Calculated properties

We ran r²SCAN+D4 on Cs6TeSF2 [Fm-3m] and found that its computed band gap is 2.64 eV. When a (110)-oriented 3C-SiC surface (15.5 Å film, hydrogen-capped) is calculated with HSE06@PBE, the computed band gap is 2.62 eV. Experimentally, bulk SiC (3C, F-43m) has a band gap of 2.42 eV (indirect, cryogenic temperature). We ran GGA-PBEsol on SiGe [R-3m] and found that its computed band gap is 0.33 eV. Experimentally, Si0.5Ge0.5 (alloy, amorphous) has an optical gap of 1.43 eV (film, hydrogenated a-Si,Ge:H, about 50 at.% Ge, magnetron sputtered, Tauc plot). When a (100)-oriented tetragonal HfO2 surface (7.2 Å film) is calculated with HSE06@PBE, the computed band gap is 5.58 eV. As measured, bulk HfO2 (amorphous) has a band gap of 5.7 eV (electron energy loss spectroscopy). We ran GGA-PBEsol on a (100)-oriented Ga2AlBi3 surface [I-4m2] (4.5 Å film) and found that its computed band gap is 0.69 eV. When WMoS2Se2 [Cm] is calculated with r²SCAN+D3(BJ), the computed band gap is 0.94 eV. Experimentally, WMoS2Se2 (alloy, P63/mmc) has an optical gap of 1.74 eV (nanostructure, UV-Vis absorbance). When a (010)-oriented GeSiO4 surface [Cmmm] (12.3 Å film) is calculated with HSE06@PBE, the computed band gap is 4.24 eV. We ran HSE06@PBE on an atomically thin sheet of InGaSe2 [P3m1] (4 layers) and found that its computed band gap is 1.25 eV. We ran HSE06@PBE on a (110)-oriented zinc-blende AlP surface (5.8 Å film) and found that its computed band gap is 1.13 eV. Experiment gives bulk AlP (sphalerite, F-43m) a band gap of 2.5 eV (298 K). When Cs4AgAu3O4 [Fmm2] is calculated with HSE06@PBE, the computed band gap is 2.65 eV. When Cd10SeSTe8 [Pm] is calculated with PW91, the computed band gap is 0.40 eV. When the (100) surface of PbSbS2Br [C2/m] (6.8 Å film) is calculated with PBE0@PBE, the computed band gap is 1.87 eV. When an atomically thin sheet of Sb2Se3 [Pnma] (2 layers) is calculated with r²SCAN0, the computed band gap is 1.94 eV. When bulk Sb2Se3 (Pnma) is measured, the band gap is 1.2 eV (300 K). We ran HSE06@PBE on a (11-20)-oriented NaYO2 surface [R-3m] (6.8 Å film) and found that its computed band gap is 4.04 eV. We ran HSE03 on a (110)-oriented c-BAs surface (8.5 Å film) and found that its computed band gap is 1.04 eV. In experiments on BAs (cubic, F-43m), the band gap is 2.1 eV (single crystal, (110) face, approximate, interior of cleaved surface, p-type, possible tip-induced band bending, scanning tunnelling spectroscopy). When a (001)-oriented WGe2 surface [I4/mmm] (4.1 Å film) is calculated with revPBE, the computed band gap is 0.00 eV.